First-principles data

Q: What does r²SCAN give for orthorhombic SrLi2Ag [Cmcm]?
A: The shear modulus (Hill average) is 10.78 GPa, the Young's modulus (Hill average) is 27.63 GPa, the Poisson's ratio (Hill average) is 0.282, the longitudinal speed of sound in a polycrystal is 3.285 km/s, the transverse speed of sound in a polycrystal is 1.810 km/s and the elastic Debye temperature is 201.6 K.

Q: What does PET-OMat-S (machine-learned potential) give for tetragonal Cu9AuSn2 [P4/mmm] (on the lattice of Pd9AuSn2)?
A: The shear modulus (Hill average) is 14.75 GPa, the Young's modulus (Hill average) is 39.68 GPa, the elastic constant C11 is 66.44 GPa, the elastic constant C12 is 38.33 GPa, the elastic constant C13 is 34.01 GPa and the elastic constant C33 is 46.85 GPa.

Task: estimate the PET-MAD-S 1.6 (machine-learned potential) result for Mg3Y4Ag [P4/mmm].
Answer: shear modulus (Hill average) 23.59 GPa, Young's modulus (Hill average) 60.28 GPa, elastic constant C11 63.98 GPa, elastic constant C12 37.45 GPa, elastic constant C13 37.39 GPa and elastic constant C33 55.49 GPa

Q: What does EAM (force field) give for tetragonal Ti2MoNi [P4/mmm]?
A: The shear modulus (Hill average) is 59.97 GPa, the Young's modulus (Hill average) is 157.4 GPa, the elastic constant C11 is 199.7 GPa, the elastic constant C12 is 112.6 GPa, the elastic constant C13 is 117.7 GPa and the elastic constant C33 is 165.0 GPa.

Q: What does PET-MAD-S 1.6 (machine-learned potential) give for tetragonal MgAt2 [I-42d] (remark: doubtful: it relaxed to a cell whose proportions differ from the given one's by over 8%)?
A: The shear modulus (Hill average) is 4.72 GPa, the Young's modulus (Hill average) is 12.16 GPa, the elastic constant C11 is 12.94 GPa, the elastic constant C12 is 6.15 GPa, the elastic constant C13 is 8.60 GPa and the elastic constant C33 is 14.39 GPa.

Task: estimate the MACE-MPA-0 (machine-learned potential) result for tetragonal Zr4Mn2Ir4NiPtAl4 [I-42m].
Answer: shear modulus (Hill average) 40.92 GPa, Young's modulus (Hill average) 113.6 GPa, elastic constant C11 216.8 GPa, elastic constant C12 129.3 GPa, elastic constant C13 163.1 GPa and elastic constant C33 176.4 GPa

Experiment gives AgLa (Pm-3m) a C11 of 60.3 GPa (270 K, elastic constant measurement), a C12 of 43.2 GPa (270 K, elastic constant measurement) and a C44 of 20.9 GPa (270 K, elastic constant measurement).
Q: What does PET-MAD-S 1.6 (machine-learned potential) give for CsCl-type AgLa?
A: The shear modulus (Hill average) is 8.32 GPa, the Young's modulus (Hill average) is 23.67 GPa, the elastic constant C11 is 55.03 GPa, the elastic constant C12 is 49.35 GPa, the elastic constant C44 is 16.44 GPa and the Poisson's ratio (Hill average) is 0.423.

Q: What does MACE-MPA-0 (machine-learned potential) give for MnFe3 [Pmma]?
A: The shear modulus (Hill average) is 81.43 GPa, the Young's modulus (Hill average) is 201.6 GPa, the highest zone-centre vibration of the computed cell is 238.5 cm⁻¹, the energy relative to the Fm-3m order is -3.829 meV/atom, the Poisson's ratio (Hill average) is 0.238 and the longitudinal speed of sound in a polycrystal is 5.405 km/s.

Q: What does PET-OMat-S (machine-learned potential) give for orthorhombic Ti3NbMn4 [Pmmm]?
A: The shear modulus (Hill average) is 63.77 GPa, the Young's modulus (Hill average) is 170.2 GPa, the Poisson's ratio (Hill average) is 0.335, the longitudinal speed of sound in a polycrystal is 6.070 km/s, the transverse speed of sound in a polycrystal is 3.025 km/s and the elastic Debye temperature is 423.4 K.

Experimentally, RuAl2 (Fddd) has a Debye temperature of 520 K (orthorhombic TiSi2 type, ceramic, from elastic constants, ultrasonic pulse echo).
Task: estimate the vdW-DF2 result for RuAl2 [Fddd].
Answer: shear modulus (Hill average) 89.88 GPa, Young's modulus (Hill average) 223.9 GPa, Poisson's ratio (Hill average) 0.246, longitudinal speed of sound in a polycrystal 6.748 km/s, transverse speed of sound in a polycrystal 3.918 km/s and elastic Debye temperature 528.9 K

Q: What does MACE-MPA-0 (machine-learned potential) give for monoclinic ScW5 [C2/m]?
A: The shear modulus (Hill average) is 105.3 GPa, the Young's modulus (Hill average) is 279.7 GPa, the Poisson's ratio (Hill average) is 0.329, the longitudinal speed of sound in a polycrystal is 5.072 km/s, the transverse speed of sound in a polycrystal is 2.563 km/s and the elastic Debye temperature is 335.0 K.

Q: What does MACE-MPA-0 (machine-learned potential) give for trigonal In3AlNP3 [P3m1]?
A: The shear modulus (Hill average) is 34.29 GPa, the Young's modulus (Hill average) is 89.78 GPa, the elastic constant C11 is 130.8 GPa, the elastic constant C12 is 62.85 GPa, the elastic constant C13 is 44.85 GPa and the elastic constant C33 is 139.6 GPa.